## C54 TiSi$_2$(001) surface, film thickness 4.3 Å
DFT (PBE) results
workfunction: 3.94 eV
expt.: TiSi2 (Fddd): work function = 4 eV

## ScSbTe$_3$, substitutional Zn on the Sc site in a sheet, substituted fraction x = 1/4
DFT (PBEsol) results
lattice parameter along the a axis: 4.096 Å
lattice parameter b: 7.248 Å
out-of-plane distance between the outermost atoms: 7.370 Å
average distance from the impurity site to the 6 nearest atoms: 3.222 Å
areal strain based on area per atom: -1.106 %

## Bi$_2$BrI$_5$ (Cm), atomically thin sheet, 2-layer slab
r²SCAN+D4 results
calculated lowest direct bandgap: 2.768 eV

## vanadium selenide (VSe$_2$) (P$\bar{3}$m1), atomically thin sheet, layer number N = 1
rev-vdW-DF2 results
remark: not the ground state
workfunction: 5.20 eV
expt.: VSe2 (P-3m1): work function = 5 eV (film, 1 layer, 300 K, synchrotron photoemission)

## 2H-WSSe, atomically thin sheet, 4-layer slab
DFT (PBE) results
remark: doubtful: the gap is so narrow that the bands may be crossed or inverted
calculated lowest direct bandgap: 0.195 eV
expt.: WSSe (alloy, P63/mmc): optical gap = 1.77 eV (1 layer, micro-photoluminescence peak)

## rock-salt PbTe (Fm-3m)
DFT (PBEsol) results
cell volume per atom: 33.2 A^3/atom
expt.: volume = 33.60 Å³/atom (diffraction)

## NaAgSc$_2$Te$_3$Se (P4/mmm)
PET-MAD-S 1.6 (machine-learned potential) results
C44: 21.03 GPa
highest zone-center phonon frequency of the computed cell: 230.2 cm^-1
Poisson's ratio (Voigt–Reuss–Hill average): 0.302
longitudinal wave velocity of the polycrystalline aggregate: 4.259 km/s
polycrystalline transverse sound velocity: 2.270 km/s
Debye characteristic temperature from elastic data: 255.9 K

## iron molybdenum silicide (FeMoSi$_2$), thin (001)-oriented layer, ca. 9 Å thick, in the ordered crystal's own setting, outermost Mo sites occupied by Cr
DFT (PBEsol) results
electronic DOS in a window of about ±0.2 eV centered on the Fermi energy: 0.759 states/eV per atom
spin polarization ratio near the Fermi energy: -16.30 %
largest atomic spin magnetic moment: 2.554 μ_B